DFT results

AlAsGaSb (P3m1), under uniaxial strain of -0.8% in the [0001] direction by DFT-LDA -> volume 24.9 Å³ per atom
GeO6Si2 (C2), (010) in-plane biaxial strain of +1.5% by DFT (PBE) -> mean electron effective mass 0.55 electron masses
3C-silicon carbide by MEAM (force field) -> volume 10.4 Å³ per atom [measured: volume = 10.35 Å³/atom (diffraction)]
Br4CuGa, sheet, both in-plane lattice constants changed by +4% by optB88-vdW -> calculated band gap 0.43 eV
CdSnO3 (cadmium metastannate) (C2/m), (100) in-plane biaxial strain of +2.4% by HSE06@PBE -> calculated smallest direct gap 2.319 eV [measured: unstrained CdSnO3 (Pnma): optical gap = 3.0 eV (at an unstated temperature)]
LiLaVAs2 (Pmmm) by rSCAN -> calculated band gap 0.00 eV
zinc-blende magnesium oxide by optB88-vdW+U (remark: without LO-TO splitting) -> highest zone-center phonon frequency 501 cm⁻¹ [measured: MgO (rocksalt, Fm-3m): highest zone-centre phonon = 396 cm⁻¹ (single crystal, 300 K, infrared spectroscopic ellipsometry)]
WReS4 (Pm) by DFT (PBEsol) -> density of states within about 0.4 eV of the Fermi level 0.307 states/eV per atom
In2SnTi12Tl (P-6m2) by DFT (PBEsol) -> lattice constant a 5.839 Å, lattice constant c 9.464 Å, density 6.697 g/cm³, mean distance to the nearest neighbour 2.887 Å
HfO8Ti2W (Pmm2) by DFT (PBEsol) -> density of states within about 0.4 eV of the Fermi level 0.141 states/eV per atom, shear modulus (Hill average) 33.15 GPa, Young's modulus (Hill average) 90.41 GPa, Poisson's ratio (Hill average) 0.364, longitudinal speed of sound in a polycrystal 5.748 km/s, transverse speed of sound in a polycrystal 2.660 km/s
orthorhombic perovskite lanthanum scandate, (001) in-plane biaxial strain of -1.2% by DFT (PBE) -> energy relative to the unstrained cell 3.308 meV/atom, mean in-plane stress, positive in tension -3.162 GPa
RuCoPtAg (Pmmm), at 1.5 GPa by LDA (VWN) -> calculated band gap 0.00 eV
wurtzite gallium phosphide, (10-10) in-plane biaxial strain of -2% by DFT (PBEsol) -> volume 19.5 Å³ per atom [measured: unstrained GaP (F-43m): volume = 20.24 Å³/atom (diffraction)]
Ni5Pd2PtSi8 (Pm) by RPBE -> density of states within about 0.4 eV of the Fermi level 0.275 states/eV per atom
CdSe3Zn2 (P6_3mc), lattice parameters set to CdZn2S3 values by DFT (PBEsol) -> mean distance to the nearest neighbour 2.359 Å, mean distance from the Se site to its 4 nearest neighbours 2.392 Å
simple cubic tin by DFT-LDA -> mean Fermi velocity 13.57 10⁵ m/s
C4Cr4La (P4_2/n) by DFT (PBE) -> formation energy 0.01 eV per atom
Cu2V2O7 (C2/m) by vdW-DF (remark: doubtful: it relaxed to a cell whose proportions differ from the given one's by over 8%) -> largest spin moment on one atom 0.001 μB [measured: Cu2V2O7 (Fdd2): ordered moment = 0.84 μB (for Cu, 5 K, neutron powder diffraction)]
ClCsGeI2 (Pmm2) by optB88-vdW -> calculated smallest direct gap 0.788 eV
fcc chromium dihydride by DFT-LDA (remark: not the ground state; doubtful) -> volume 5.4 Å³ per atom
WTi2CrN4 (P-3m1) by DFT (PBE) (remark: not the ground state) -> volume 9.6 Å³ per atom
A-type Y2O3 (P-3m1) by DFT-LDA -> lattice constant a 3.613 Å, lattice constant c 5.707 Å, density 5.812 g/cm³, mean distance to the nearest neighbour 2.241 Å [measured: Y2O3 (Ia-3): density = 5061 kg/m³ (single crystal, 300 K)]
MoNb3W4 (Cmm2), (001) in-plane biaxial strain of +1% by DFT (PBE) -> density of states within about 0.2 eV of the Fermi level 0.635 states/eV per atom, energy relative to the unstrained cell 3.740 meV/atom, mean in-plane stress, positive in tension 3.757 GPa
LuO3Y (P3m1), lattice parameters set to LaYO3 values by hybrid DFT (HSE06) -> calculated smallest direct gap 4.868 eV